First-principles data

Calculations on orthorhombic Tl₂ClI in Amm2 ([100] axis strained uniaxially by -3%) with MACE-MPA-0 (machine-learned potential) yield a volume of 39 Å3/atom.
With DFT (LDA), we obtain for tetragonal HgCu₂Ni in P4/mmm a volume of 13 Å3/atom.
Calculations on zinc-blende GeC in F-43m with GFN1-xTB (tight binding) yield a volume of 12 Å3/atom.
Calculations on trigonal Zn₈CdMgSe₁₀ in P3m1 ((101̄0) biaxial strain, ε = +3%) with DFT-r2SCAN yield a volume of 24 Å3/atom.
Calculations on orthorhombic IrRu₂TaO₈ in Imm2 (at a pressure of 10 GPa) with DFT-r2SCAN yield a volume of 11 Å3/atom.
Calculations on trigonal In₆N₃P₂As in P3m1 with DFT (LDA) yield a volume of 20 Å3/atom.
With SevenNet-l3i5 (machine-learned potential), we obtain for monoclinic V₂La₂O₉ in C2/m (at a pressure of 5 GPa) a volume of 13 Å3/atom.
Calculations on Bi2Te2Se in R3m with PBE+D3(BJ) yield a volume of 32 Å3/atom.
Calculations on orthorhombic Pt₂MoW in Pmm2 with MACE-MPA-0 (machine-learned potential) yield a volume of 15 Å3/atom.
Experimentally, unstrained Ta (P-421m) has a volume of 18.41 Å³/atom (diffraction). Calculations on β-elemental tantalum in P4₂/mnm ((001) biaxial strain, ε = -0.5%) with DFT-PBE yield a volume of 19 Å3/atom.
With MACE-MPA-0 (machine-learned potential), we obtain for BaCa3O4 in C2/m a volume of 16 Å3/atom.
With optB88-vdW, we obtain for Hf₂CS MAX phase in P6₃/mmc a volume of 15 Å3/atom.